Calculated properties

According to r²SCANh, fergusonite LaNbO4 (C2/c) (+2% biaxial strain in the (010) plane, other dimensions held) has a computed minimum direct band gap of 5.175 eV. When LaNbO4 (C2/c) is measured, the optical gap is 4.35 eV (from a fit that allows for excitons, at an unstated temperature, by diffuse reflectance, on a powder).
According to DFT-PBEsol, As1 I1 Sr2 (R$\bar{3}$m, #166) (+3% uniaxial strain along [1-100], other dimensions held) has a computed minimum direct band gap of 1.474 eV.
At the revPBE0 level, Al1 As2 B4 P3 (R3m, #160) (at 6 GPa) shows a computed minimum direct band gap of 3.064 eV.
According to PBEsol0, Ag1 Cu1 S1 Si1 Te3 Zn1 (P1, #1) (-1.6% biaxial strain in the (001) plane) (remark: doubtful: the k-points may have missed a band edge, or a crossing of bands) has a computed minimum direct band gap of 1.779 eV.